{"compound": "ordered MgS0.25Se0.75", "space_group": "Pm-3m", "system": "+1.6% uniaxial strain along [110]", "method": "r2SCAN", "computed E_g^dir [eV]": 2.442}
{"compound": "Ge2TeSe4S2", "space_group": "C2", "system": "-3% uniaxial strain along [010]", "method": "LAK", "remark": "doubtful: the gap is so narrow that the bands may be crossed or inverted", "computed E_g^dir [eV]": 0.795}
{"compound": "magnesium boron nitride", "space_group": "P4/mmm", "method": "HSE06", "computed E_g^dir [eV]": 1.582}
{"compound": "nitrogen", "space_group": "C2221", "system": "at 1 GPa", "measured": "N2 (Pa-3): optical gap 8.5 eV (film, 6 K, VUV absorption)", "method": "vdW-DF3-opt1", "computed E_g^dir [eV]": 6.983}
{"compound": "wurtzite ZnO", "space_group": "P63mc", "system": "+1.5% shear strain between [0001] and [11-20]", "measured": "unstrained ZnO (P63mc): band gap 3.44 eV (0 K)", "method": "PBEsol", "computed E_g^dir [eV]": 0.677}
{"compound": "GaAl2N3", "space_group": "Immm", "system": "at 4 GPa", "measured": "GaAl2N3 (alloy, P63mc): band gap 4.87 eV (film, optical transmittance and reflectance)", "method": "r2SCAN+D3(BJ)", "computed E_g^dir [eV]": 3.723}
{"compound": "VCoSi", "space_group": "F-43m", "method": "DD-RSH-CAM", "computed E_g^dir [eV]": 1.606}
{"compound": "Rb2BaCd2O4", "space_group": "C2/m", "method": "r2SCAN+D3(BJ)", "computed E_g^dir [eV]": 1.840}
{"compound": "RbInF2Cl2", "space_group": "P4/mmm", "method": "HSE06", "computed E_g^dir [eV]": 5.091, "median energy of optical transitions [eV]": 12.09}
{"compound": "ordered Sn0.5Si0.5O2", "space_group": "P-421m", "method": "WC", "computed E_g^dir [eV]": 2.145}
{"compound": "Ba2LaAsO6", "space_group": "C2/m", "method": "HSE06", "computed E_g^dir [eV]": 5.697}
{"compound": "PbCd4Se5", "space_group": "Imm2", "system": "+5.4% shear strain between [100] and [010]", "method": "GLLB-SC", "computed E_g^dir [eV]": 2.345}
{"compound": "In4Al3NP6", "space_group": "R3m", "system": "on the lattice of Ga4Al3NP6", "method": "HISS", "computed E_g^dir [eV]": 0.949}
{"compound": "CaLaAsS", "space_group": "R3m", "method": "r2SCAN+D3(BJ)", "computed E_g^dir [eV]": 1.298}
{"compound": "BaMg2O3", "space_group": "Immm", "system": "-0.8% biaxial strain in the (100) plane", "method": "SG4", "computed E_g^dir [eV]": 3.348}
{"compound": "Cu3TaS4", "space_group": "P-43m", "method": "r2SCAN", "computed E_g^dir [eV]": 1.162}
{"compound": "ZnHg3TeSe3", "space_group": "Cm", "method": "r2SCANh", "computed E_g^dir [eV]": 0.357}
{"compound": "CaPbWO6", "space_group": "P312", "system": "on the lattice of SrPbWO6", "method": "AM05", "computed E_g^dir [eV]": 1.620}
{"compound": "MgZn2Te3", "space_group": "C2221", "system": "on the lattice of CdZn2Te3", "method": "LMBJ", "computed E_g^dir [eV]": 2.599}
{"compound": "lead(II) selenide", "space_group": "P3m1", "measured": "PbSe (rocksalt, Fm-3m): smallest direct gap 0.29 eV (300 K, direct)", "method": "r2SCANh", "computed E_g^dir [eV]": 1.865}
{"compound": "GaAl2N2P", "space_group": "P21", "method": "DD-r2SCANH", "computed E_g^dir [eV]": 4.164}
{"compound": "Ba2BiSbO6", "space_group": "C2/m", "system": "+1% uniaxial strain along [100]", "method": "M06-SX", "computed E_g^dir [eV]": 4.398}
{"compound": "ordered Zr0.5Ti0.5SiO4", "space_group": "C222", "method": "r2SCANh", "computed E_g^dir [eV]": 3.597}
{"compound": "SrAl2Te4", "space_group": "P4/nbm", "method": "LDA", "computed E_g^dir [eV]": 1.263}